Calculated properties

At the DSH level, O8 P2 Sn1 Sr1 in C2/m shows a calculated smallest direct gap of 8.362 eV.
At the DFT (PBEsol) level, Al1 Cd1 Sb1 Se1 in R3m ((0001) plane strained biaxially by -3%) (remark: without LO-TO splitting) shows a highest zone-center phonon frequency of 348 cm⁻¹.
According to HSE06 hybrid DFT, Cu2 Sr1 Te2 in I4/mmm (under uniaxial strain of +2.4% in the [100] direction) has a volume of 25.1 Å³ per atom.
At the r2SCAN meta-GGA level, PtAg2Cu3 in P2/m shows a volume of 14.0 Å³ per atom.
At the HSE06 hybrid DFT level, Hf1 Ni1 Pt2 in P4/mmm shows a lowest optical phonon at the zone centre (negative if imaginary) of 106.1 cm⁻¹.
At the DFT (PBEsol) level, Cd1 Mg1 Se7 Zn5 in Cm shows a bulk modulus of 60 GPa.
According to DFT (PBEsol), B2 Bi1 P1 in R3m has a formation energy of 0.42 eV per atom.
According to optPBE-vdW, As2 Mg4 P1 Rb1 in P4/mmm (cell parameters taken from CsMg₄PAs₂) has a calculated smallest direct gap of 1.591 eV.
According to r2SCAN meta-GGA, MgPt3In2 in P-3m1 has a volume of 17.1 Å³ per atom.
According to DFT-LDA, Co1 Ir1 Nb1 in P6₃/mmc has a formation energy of -0.43 eV per atom.
According to r2SCAN meta-GGA, Ag6 Al1 Ca2 Ga3 in P-6m2 has a volume of 19.8 Å³ per atom.
At the DFT (PBEsol) level, CsRbSn2O3 in R-3m (remark: doubtful) shows a static dielectric constant of 10.6.
According to r2SCAN meta-GGA, Mg2Y6Ga3Si in I4mm (-2.4% biaxial strain in the (001) plane) has a strain normal to the (001) plane of 3.636 %.
At the WC level, Cu2 Ni3 Y1 in P6/mmm ((0001) plane strained biaxially by -0.75%) shows a volume of 13.3 Å³ per atom.
According to r2SCAN meta-GGA, Cu2 S2 Si1 Te2 Zn1 in C2 has a volume of 21.9 Å³ per atom.
According to DFT (PBEsol), Cu2NiO2 in P-3m1 (remark: without LO-TO splitting) has a highest zone-center phonon frequency of 444 cm⁻¹.
According to PET-OMat-S (machine-learned potential), As1 In6 P3 Sb2 in P3m1 (uniaxial ε_[1-100] = -1.5%, ε_⊥ = 0) has a lowest optical phonon at the zone centre (negative if imaginary) of 23.45 cm⁻¹.
At the r2SCAN meta-GGA level, Na3PSe3S in R3m shows a static dielectric constant of 10.7.
At the DFT (PBEsol) level, Ag1 Ca1 Ga3 in I-4m2 shows a bulk modulus of 67 GPa.
At the DSH level, chalcopyrite copper aluminum sulfide in I-42d shows a calculated band gap of 3.90 eV. In the lab, CuAlS2 (I-42d) shows a band gap of 3.5 eV (optical absorption and thermoreflectance).
At the r2SCAN meta-GGA level, Na2HgSnSSe3 in Cm shows a formation energy of -0.75 eV per atom.
According to EAM (force field), Al1 Cu1 Ni1 Ti1 in P6₃mc has a volume of 15.1 Å³ per atom.
According to PBEsol+DMFT, infinite-layer SrCuO₂ (uniaxial ε_[100] = +2.25%, ε_⊥ = 0) has a calculated band gap of 0.00 eV. Experimentally, unstrained SrCuO2 (phase not stated) has an optical gap of 1.8 eV (charge-transfer gap).
At the r²SCAN0 level, As2 In5 Sb3 in Imm2 shows a calculated band gap of 0.82 eV. In the lab, InAs0.4Sb0.6 (alloy, F-43m) shows an optical gap of 0.1 eV (298 K, approximate composition of gap minimum; may be raised by Moss-Burstein shift, optical absorption).